Calculated properties

cubic TiOSe [F-43m, No. 216] by MACE-MPA-0 (machine-learned potential) -> lowest ω_opt(Γ) (< 0 if imaginary) -96.14 cm^-1
orthorhombic Ti3Ba4O10 [Cmce, No. 64], under uniaxial strain of +2.4% in the [010] direction by PBEsol -> longest Ba–neighbour distance in the first coordination sphere 2.974 Å, strain averaged over the two transverse directions -0.418 %
orthorhombic GaPtCa [Pnma, No. 62], under uniaxial strain of +2% in the [100] direction by r2SCAN -> average volume per atom 19.9 Å³ per atom; vs lab value: unstrained GaPtCa (Pnma): volume = 20.14 Å³/atom (diffraction)
trigonal Al2GaIn3N6 [P3m1, No. 156], under uniaxial strain of -1% in the [0001] direction by PBEsol (remark: doubtful: the gap is so narrow that the bands may be inverted) -> directional harmonic mean hole mass ⟨1/mh*⟩⁻¹ 0.325 m_0
orthorhombic TiTaN2 [Amm2, No. 38] by PBEsol -> average volume per atom 10.1 Å³ per atom
novgorodovaite (CaCH2O3Cl), -0.5% (001) biaxial strain by PBEsol -> elastic strain energy 0.375 meV/atom, mean biaxial stress (tension positive) -0.748 GPa
tetragonal Nb2BiKO6 [I-42m, No. 121] by rSCAN -> density of electronic states g(E) within roughly 0.2 eV on either side of the Fermi level 0.328 states/eV per atom
orthorhombic Ti2SrBaO6 [Amm2, No. 38], under uniaxial strain of +3% in the [010] direction by PBE -> longest Ba–neighbour distance in the first coordination sphere 2.929 Å, strain averaged over the two transverse directions -1.226 %
trigonal HfZr2Ba3O9 [P-3m1, No. 164] by PW91 -> directional harmonic mean hole mass ⟨1/mh*⟩⁻¹ 1.225 m_0
rhombohedral Mg2AsI [R3m, No. 160] by PBEsol -> lowest ω_opt(Γ) (< 0 if imaginary) 39.84 cm^-1
cubic OsO3 [Pm-3m, No. 221] by PBEsol (remark: without LO-TO splitting) -> maximum zone-center phonon frequency (no LO-TO splitting) 766 cm^-1
CaMnTe2 [C2/m] by PBE -> net spin moment 0.00 μ_B/atom
Sn3Zn2S5 [I4/mmm] by SevenNet-l3i5 (machine-learned potential) -> formation energy -0.41 eV atom⁻¹
1T-TaSe2 [P-3m1, No. 164], -0.75% (0001) biaxial strain by rev-vdW-DF2 -> lowest ω_opt(Γ) (< 0 if imaginary) 150.8 cm^-1
orthorhombic NiPtFeMn [Pmmm, No. 47] by PBE (remark: not the ground state; doubtful: it includes the strain energy of another functional's geometry) -> formation energy -0.09 eV atom⁻¹
hexagonal Sc2Lu2Si3 [P-6m2, No. 187], under 6 GPa pressure by PBEsol -> ΔV/V -7.317 %
tetragonal GaCd2CuS4 [I-42m, No. 121], -3.6% (100) biaxial strain by r2SCAN -> elastic strain energy 13.09 meV/atom, mean biaxial stress (tension positive) -2.748 GPa
trigonal GePbCSn [P3m1, No. 156], under 4 GPa pressure by rev-vdW-DF2 -> density of electronic states g(E) within roughly 0.2 eV on either side of the Fermi level 0.289 states/eV per atom
Mn3Nb2O8 [C2/c] by PBE+U -> lattice constant a 9.351 Å, lattice parameter b 8.525 Å, c-axis lattice parameter 9.757 Å, lattice parameter β (conventional cell) 114.6 °
CdI2, ultrathin sheet by PBE -> CBM depth below vacuum 3.94 eV
FeZnO2 [P-6m2] by vdW-DF-cx (remark: not the ground state) -> net spin moment 1.01 μ_B/atom
FeCSe3 [R-3c] by PBEsol -> formation energy 0.32 eV atom⁻¹
chalcopyrite GaAgS2 [I-42d, No. 122], (001)-plane biaxial strain: +2%, cell clamped out of plane by LDA (remark: doubtful) -> elastic strain energy 8.147 meV/atom
BiVAs2Cl2 [P-6m2] by r²SCAN+rVV10 -> calculated band gap Eg 0.00 eV